{"compound": "hexagonal Ga₂TeSe", "space_group": "P6̄m2", "method": "PBEsol+D3", "ΔEf [eV per atom]": -0.4}
{"compound": "6R-TaS₂", "space_group": "R3m", "method": "PBE", "DOS within ~0.2 eV of EF [states/eV per atom]": 0.523}
{"compound": "chalcopyrite AgInSe₂", "space_group": "I4̄2d", "system": "neutral indium vacancy (V_In), 32-atom supercell", "method": "r²SCAN", "mean radial displacement of the defect's first coordination shell (positive outward) [angstrom]": -0.157, "largest atomic shift in the host crystal [angstrom]": 0.235}
{"compound": "trigonal InGaSbAs", "space_group": "P3m1", "system": "(112̄0) slab, 4.4 Å thick", "method": "CHGNet 0.3.0 (machine-learned potential)", "surface formation energy [J/m^2]": 0.2}
{"compound": "tetragonal SrCaPBr", "space_group": "P4/mmm", "system": "neutral antisite calcium on the strontium sublattice (Ca_Sr), 32-atom supercell", "method": "HSE03", "calculated largest eigenvalue gap in the neighborhood of the Fermi level [eV]": 0.311, "calculated E_LUMO − E_HOMO [eV]": 0.311}
{"compound": "monoclinic ZrO₂", "space_group": "P2₁/c", "system": "hydrogen-on-oxygen substitution (H_O) (3-fold site), substitution level 1/16", "method": "PBE", "calculated largest eigenvalue gap in the neighborhood of the Fermi level [eV]": 3.654, "calculated E_LUMO − E_HOMO [eV]": 0.000, "experimental value": "undoped ZrO2 (P21/c): band gap = 5.5 eV"}
{"compound": "rhombohedral MgSiN₂", "space_group": "R3̄m", "method": "PBEsol", "atomic volume [A^3/atom]": 8}
{"compound": "LaNiGa2", "space_group": "Cmmm", "system": "(100) surface, 10.7 Å film", "method": "r²SCAN", "DOS within ~0.2 eV of EF [states/eV per atom]": 0.842}
{"compound": "cubic Al₃Ni", "space_group": "Pm3̄m", "system": "(111) slab, 8.9 Å thick", "method": "PBEsol", "workfunction [eV]": 4.2}
{"compound": "tetragonal CuRh₂Se₄", "space_group": "I4₁/amd", "system": "neutral selenium self-interstitial (Seᵢ), 28-site supercell, all Δμ = 0 relative to the elemental phases", "method": "PBEsol", "defect formation enthalpy ΔHf [eV]": 2.1}
{"compound": "cubic BaSr₃", "space_group": "Fm3̄m", "system": "neutral antisite barium on the strontium sublattice (Ba_Sr) (next to 4 Ba and 4 Sr), 32-atom supercell", "method": "r²SCAN", "mean radial displacement of the defect's first coordination shell (positive outward) [angstrom]": 0.016, "largest atomic shift in the host crystal [angstrom]": 0.025}
{"compound": "trigonal Cd₂SeTe", "space_group": "P3m1", "system": "(112̄0) slab, 6.8 Å thick", "method": "RPBE", "remark": "doubtful: it includes the strain energy of another functional's geometry", "surface formation energy [J/m^2]": 0.1}
{"compound": "hexagonal TiMoSe₄", "space_group": "P6̄m2", "system": "bismuth-on-molybdenum substitution (Bi_Mo), substitution level 1/4", "method": "LDA", "DOS within ~0.4 eV of EF [states/eV per atom]": 0.560}
{"compound": "trigonal HgZnSe₂", "space_group": "P3m1", "method": "PBE+D3(BJ)", "remark": "doubtful: it includes the strain energy of another functional's geometry", "ΔEf [eV per atom]": -0.4}
{"compound": "trigonal HfNbN₂", "space_group": "P3̄m1", "method": "LDA", "atomic volume [A^3/atom]": 11}
{"compound": "orthorhombic SnGe₃O₈", "space_group": "Pmmm", "method": "PBEsol", "atomic volume [A^3/atom]": 10}